Computed values

| Crystal | Symmetry | System | measured | Theory | Result |
|---|---|---|---|---|---|
| GeZn2O3 | P3m1 | - | - | optB86b-vdW | mh* (harmonic average over directions) 2.416 m_0 |
| lithium silver zinc germanide (Li4Ag2ZnGe) | R3m | uniaxial [0001] strain of +1.5% | - | PBEsol | density of states within about 0.2 eV of the Fermi energy 0.264 states/eV per atom; total energy per atom referenced to zero strain 0.900 meV atom⁻¹; axial stress under uniaxial loading (tensile positive) 1.474 GPa |
| yttrium lutetium chloride (YLuCl6) | C2 | - | - | PBE+D3(BJ) | calculated band gap 4.6 eV |
| CdO | F-43m | - | CdO (Fm-3m): bulk modulus = 150 GPa (powder, high-pressure X-ray diffraction) | WC | bulk modulus 109 GPa |
| Si4C3Ge | Cm | uniaxial [100] strain of -4.5% | - | SCAN | density of states within about 0.2 eV of the Fermi energy 0.089 states/eV per atom |
| TiMoTe2Se2 | P-6m2 | - | - | PBE+D3(BJ) | mass density 6.889 g/cm^3; nearest-neighbor distance averaged over all atoms 2.639 Å; lattice parameter along the a axis 3.480 Å; c 12.80 Å; mean distance between the tellurium site and the 3 closest atoms 2.712 Å |
| lithium copper antimonide (LiCuSb) | P63mc | - | - | PBEsol | density of states within about 0.2 eV of the Fermi energy 0.458 states/eV per atom |
| gallium aluminum indium nitride (GaAl3In2N6) | P3m1 | - | - | PET-MAD-S 1.6 (machine-learned potential) | lowest zone-center optical phonon frequency (negative if imaginary) 62.58 cm⁻¹ |